DFT results

monoclinic CoPdSi2 (No. 11), sheared by +1.2% between the [100] and [010] axes by DFT-PBE → average distance from each atom to its closest neighbor 2.324 Å, shortest bond length from Pd to its first coordination sphere 2.447 Å, longest Pd–neighbour distance in the first coordination sphere 2.894 Å
Al3NP2 (P3m1) by PET-MAD-S 1.6 (machine-learned potential) (remark: without LO-TO splitting) → top zone-centre optical mode 690 1/cm
trigonal AlBiIn2P2 (No. 156) by DFT-PBE → density ρ 5.158 g cm⁻³, average distance from each atom to its closest neighbor 2.553 Å, a-axis length 4.251 Å, lattice parameter c 10.86 Å, average distance from the Bi site to its 4 nearest neighbors 2.878 Å
rhombohedral AuHfPd4Zn2 (No. 166) by PET-MAD-S 1.6 (machine-learned potential) → formation energy per atom -0.54 eV per atom
tetragonal AgAs2NiSr (No. 119), ε_biax = +2% in the (001) plane, all other strains zero by MACE-MPA-0 (machine-learned potential) (remark: without LO-TO splitting) → top zone-centre optical mode 172 1/cm
orthorhombic AuNaSe (No. 67) by SevenNet-l3i5 (machine-learned potential) (remark: without LO-TO splitting) → top zone-centre optical mode 258 1/cm
ZnGa2S2Se2 (Cmm2) by DFT (LDA) → theoretical bandgap energy 1.31 eV
trigonal Cu2InO4Sc (No. 164) by r2SCAN+D3(BJ) (remark: doubtful) → reciprocal of the direction-averaged inverse hole effective mass 2.381 m0
TiSnS2Se2 (P3m1), -3% biaxial strain in the (0001) plane, other dimensions held by PBE+D3(BJ) → energy relative to the unstrained structure 19.49 meV per atom, average of the two in-plane principal stresses (tension taken as positive) -4.942 GPa
HfZr3C4 (Pm-3m) by DFT-PBEsol → incompressibility 241 GPa
In3Ge2 (C2/m) by DFT-PBE → lowest ω_opt(Γ) (< 0 if imaginary) 28.85 1/cm
orthorhombic Cl4CuGa (No. 65), external pressure of 6 GPa by SCAN → cell volume per atom 18.7 Å3/atom [measured: Cl4CuGa (P-42c) at ambient pressure: volume 24.90 Å³/atom (288 K, diffraction)]
monoclinic Hf5S6Se4 (No. 8), (001) biaxial strain, ε = -1% by HSE06@PBE → theoretical bandgap energy 1.20 eV [measured: unstrained HfS1.2Se0.8 (alloy, CdI2-type layered hexagonal, P-3m1): band gap 1.66 eV (300 K, optical absorption)]
tetragonal Se2Si (No. 136) by DFT-r2SCAN → cell volume per atom 22.1 Å3/atom [measured: Se2Si (Ibam): volume 28.25 Å³/atom (diffraction)]
rhombohedral GeSbScTe4 (No. 160), (0001) biaxial strain, ε = -1% by DFT (LDA) (remark: doubtful) → density of states N(E) averaged over approximately EF ± 0.2 eV 0.088 states/eV per atom
rhombohedral Pb4S4SnTe (No. 160) by DFT-PBE → theoretical direct gap Eg,dir 0.234 eV